DFT results

Crystal  Symmetry  Method  E_form [eV per atom]  expt.
ilmenite-type TiSnO3  R-3  r²SCAN+rVV10  -2.59  -
delta-ZnCl2  -  HSE06+D3  -1.35  formation enthalpy = -415.1 kJ/mol (at 298 K)
Al2 Se1 Si1  I-42d  r²SCAN+rVV10  -0.35  -
CoSc6AlO12  R-3  r2SCAN  -3.46  -
cubic Sc2O3  Ia-3  r²SCANh  -3.90  formation enthalpy = -1908 kJ/mol (298 K, Kubaschewski thermochemical tables)
As1 Cl2 La2  R-3m  LDA  -2.09  -
Mo6 O20 Zr1  C2/m  rev-vdW-DF2  -2.20  -
Al1 La1 N2  P21/c  HSEsol  -1.48  -